DFT results

formula & space group & system & functional & remark & index of refraction & refractive index anisotropy (Δn) & expt. \\
\hline
chalcopyrite AgGaS2 & I-42d & on the r2SCAN structure & r2SCAN with independent particles and HSE06's gap, at 589 nm & - & 2.60 & 0.0325 & refractive index 2.4 (chalcopyrite, mid-infrared), size of the birefringence 0.053 (single crystal, negative uniaxial) \\
PbF$_{2}$ & Fm$\bar{3}$m, cubic & crystal structure from r2SCAN with D4 dispersion & DFT (r2SCAN) & of the electrons alone, at long wavelengths & 1.78 & 0.000 & refractive index 1.7545 (β, at 706.52 nm, 291.65 K) \\
LaPO$_{4}$ & P2$_{1}$/c, monoclinic & - & revPBE & of the electrons alone, at long wavelengths & 1.87 & 0.0796 & refractive index 1.84 (monazite, at 589 nm, greatest principal value) \\
scheelite-type MoPbO$_{4}$ & - & crystal structure from r2SCAN with D4 dispersion & DFT (r2SCAN) & of the electrons alone, at long wavelengths & 2.21 & 0.0846 & refractive index 2.402 (wulfenite, tetragonal, at 671 nm), size of the birefringence 0.121 (wulfenite, at 589 nm) \\
YInO3 & P63cm & - & r2SCANh & of the electrons alone, at long wavelengths & 1.96 & 0.0262 & - \\
cubic BaZrO3 & Pm-3m & - & HSEsol & of the electrons alone, at long wavelengths & 2.07 & 0.000 & - \\
rock-salt SrO & Fm$\bar{3}$m, cubic & with r2SCAN cell and atomic positions & r2SCAN with independent particles and HSE06's gap, at 589 nm & - & 1.86 & 0.000 & refractive index 1.87 (at 589.3 nm, 293 K) \\
MnNb2O6 & Pbcn & - & B3LYP & of the electrons alone, at long wavelengths & 2.19 & 0.119 & - \\
monoclinic NdPO$_{4}$ & - & - & PBE0 & of the electrons alone, at long wavelengths & 1.78 & 0.0664 & refractive index 1.793 (monazite, at 589 nm, least principal value, natural mineral) \\
CoGa2O4 & Imma & on the r2SCAN+D3 structure & hybrid DFT (HSE06) & on the structure from r²SCAN+D3, of the electrons alone, at long wavelengths & 1.97 & 0.0225 & CoGa2O4 (spinel, Fd-3m): refractive index 2.212 (single crystal, at 300 nm, ellipsometry) \\
ferroelectric NbLiO$_{3}$ & R3c, rhombohedral & with r2SCAN cell and atomic positions & r2SCAN with independent particles and r2SCAN's gap, at long wavelengths & - & 2.28 & 0.110 & refractive index 2.29 (at 633 nm, zero field), size of the birefringence 0.09 (single crystal, at 589 nm) \\
TmFeO3 & Pnma & - & HSEsol & of the electrons alone, at long wavelengths & 2.24 & 0.0604 & - \\
orthorhombic CuGeO3 & Pmma & - & DFT (PBEsol) & of the electrons alone, at long wavelengths & 2.46 & 0.945 & - \\
BaTi4O9 & Pmmn & - & DFT-LDA & of the electrons alone, at long wavelengths & 2.41 & 0.0883 & refractive index 2.41 (orthorhombic, at 589 nm, middle principal value) \\
rock-salt BaSe & Fm$\bar{3}$m, cubic & - & revPBE+D3 & of the electrons alone, at long wavelengths & 2.29 & 0.000 & refractive index 2.268 (B1, at 589 nm) \\
ScSmO$_{3}$ & Pnma, orthorhombic & - & HSE06+D3 & of the electrons alone, at long wavelengths & 2.05 & 0.0500 & ScSmO3 (Pnma): refractive index 2.07 (film, ellipsometry at 400 nm) \\